Computed values

| compound | space group | case | theory | result | measured |
|---|---|---|---|---|---|
| Zr5NiSb3 | P6_3/mcm | tantalum replacing zirconium (8-fold site), sublattice concentration 1/20 | HSE12s | density of states within about 0.4 eV of the Fermi energy 0.466 states/eV per atom | - |
| ZrIrNi | P2_1/m | - | AM05 | density of states within about 0.4 eV of the Fermi energy 0.786 states/eV per atom | - |
| La2ZrPd9 | P4/mmm | neutral interstitial lanthanum, periodic cell with 24 atoms | GGA-PBEsol | density of states within about 0.4 eV of the Fermi energy 0.289 states/eV per atom | - |
| LaNiCu2 | R3m | neutral copper vacancy (10-fold site), periodic cell with 32 atoms | GAM | density of states within about 0.4 eV of the Fermi energy 0.728 states/eV per atom | - |
| MgV2O4 | Imma | - | MS-PBEl | density of states within about 0.4 eV of the Fermi energy 0.305 states/eV per atom; degree of spin polarisation around EF 99.99 %; highest spin moment of any atom 2.030 Bohr magnetons | MgV2O4 (tetragonally distorted spinel, I-4m2): ordered moment = 0.47 μB (for V, neutron diffraction) |
| Nb2CSi | P6_3/mmc | vanadium replacing niobium, sublattice concentration 1/16 | r²SCAN+SOC | density of states within about 0.4 eV of the Fermi energy 0.374 states/eV per atom | - |
| BaAu2Sn | R-3m | - | r²SCAN | density of states within about 0.4 eV of the Fermi energy 0.428 states/eV per atom | - |
| Hf5CuSb3 | P63/mcm | - | r²SCAN | density of states within about 0.4 eV of the Fermi energy 0.505 states/eV per atom | - |